Computed values

We ran r²SCAN+rVV10 on AlGaK<sub>2</sub>O<sub>4</sub> (space group P2/m) and found that its calculated bandgap energy is 4.66 eV.

When tetragonal Cd4SSeTe2 (space group #111) is calculated with GW (G0W0@HSE06), the calculated bandgap energy is 1.54 eV.

When LuY<sub>3</sub>Mg<sub>2</sub> (space group P4/mmm) is calculated with DFT (PBEsol), the calculated bandgap energy is 0.00 eV.

When MoSiGe (space group P3<sub>2</sub>12) (biaxially strained by +1.5% in the (0001) plane, cell otherwise fixed) is calculated with DFT-LDA, the calculated bandgap energy is 0.00 eV.

When AgTi<sub>3</sub> (space group P4/mmm) is calculated with HSE06 hybrid DFT, the calculated bandgap energy is 0.00 eV.

We ran MS1 on GaCd<sub>2</sub>AgTe<sub>4</sub> (space group I-42m) and found that its calculated bandgap energy is 0.64 eV.

When Ru<sub>3</sub>Ta<sub>2</sub>Y (space group P4/mmm) is calculated with LAK, the calculated bandgap energy is 0.00 eV.

When MgZn2SSe2 (space group I-4m2) (+3% biaxial strain in the (100) plane) is calculated with BEEF-vdW, the calculated bandgap energy is 1.48 eV.

When LaCN<sub>2</sub>Br (space group P2<sub>1</sub>/m) is calculated with HISS, the calculated bandgap energy is 5.10 eV.

We ran DFT (PBEsol) on Bi<sub>2</sub>PdBa (space group Cmcm) and found that its calculated bandgap energy is 0.00 eV.

We ran HSE06 hybrid DFT on orthorhombic CdSO4 (space group #63) and found that its calculated bandgap energy is 5.04 eV.

We ran HSE06 hybrid DFT on InTl<sub>2</sub>ScCl<sub>6</sub> (space group R3) (-1.5% uniaxial deformation along [1-100]) and found that its calculated bandgap energy is 3.64 eV.

When GaAgY<sub>4</sub> (space group P4/mmm) is calculated with rSCAN, the calculated bandgap energy is 0.00 eV.

We ran optB86b-vdW on Tl<sub>2</sub>CuPSe<sub>2</sub> (space group I-4m2) and found that its calculated bandgap energy is 0.00 eV.

In experiments on unstrained MgTe (F-43m), the band gap is 3.6 eV. When zinc-blende MgTe ((111) in-plane biaxial strain of -3%) is calculated with HSE06 hybrid DFT, the calculated bandgap energy is 3.24 eV.

When ordered In<sub>0.5</sub>Ga<sub>0.5</sub>S (space group P3m1) is calculated with HISS, the calculated bandgap energy is 2.37 eV.

We ran HSE06 hybrid DFT on RuTa<sub>3</sub>CN<sub>3</sub> (space group Pm) and found that its calculated bandgap energy is 0.00 eV.

When Sn<sub>3</sub>As<sub>4</sub> (space group P-43m) is calculated with r²SCAN0, the calculated bandgap energy is 1.77 eV.

When unstrained CdS (sphalerite, F-43m) is measured, the band gap is 2.42 eV (298 K). When hawleyite (CdS) (-0.75% uniaxial deformation along [111]) is calculated with QSGW, the calculated bandgap energy is 2.62 eV.

When ordered W<sub>0.25</sub>Mo<sub>0.75</sub>N (space group Pmm2) is calculated with HSE06 hybrid DFT, the calculated bandgap energy is 0.00 eV.

We ran HSE06 hybrid DFT on InFrSe<sub>2</sub> (space group R-3m) and found that its calculated bandgap energy is 1.68 eV.

We ran HSE06 hybrid DFT on Ga<sub>3</sub>As<sub>2</sub>Sb (space group P3m1) and found that its calculated bandgap energy is 0.30 eV.

When ZnCuTi (space group P6<sub>3</sub>/mmc) is calculated with WC, the calculated bandgap energy is 0.00 eV.

When ZrCa<sub>6</sub>Se<sub>8</sub> (space group Fm-3m) ((111) in-plane biaxial strain of -1.2%) is calculated with TASK, the calculated bandgap energy is 2.65 eV.

We ran WC on WV<sub>2</sub>HfN<sub>4</sub> (space group Pmm2) and found that its calculated bandgap energy is 0.00 eV.

We ran PBEsol+DMFT on cubic FeBaO<sub>3</sub> (space group Pm-3m) (P = 1.5 GPa) and found that its calculated bandgap energy is 0.00 eV.

We ran DFT-LDA on Ti<sub>2</sub>WSiC<sub>4</sub> (space group P3m1) and found that its calculated bandgap energy is 0.00 eV.

We ran r2SCAN meta-GGA on Cu2ZnSnSeTe3 (space group Cm) and found that its calculated bandgap energy is 0.00 eV.

When ZnBeTe<sub>2</sub> (space group P-4m2) (+0.75% uniaxial deformation along [001]) is calculated with SCAN, the calculated bandgap energy is 1.94 eV.

When YNaO<sub>2</sub> (space group R3m) is calculated with HSE06 hybrid DFT, the calculated bandgap energy is 5.49 eV.

We ran HSE06 hybrid DFT on ScSrBa<sub>2</sub> (space group P4mm) and found that its calculated bandgap energy is 0.00 eV.

When TaY<sub>3</sub>S<sub>7</sub> (space group Cmcm) is calculated with DD-PBE0, the calculated bandgap energy is 1.49 eV.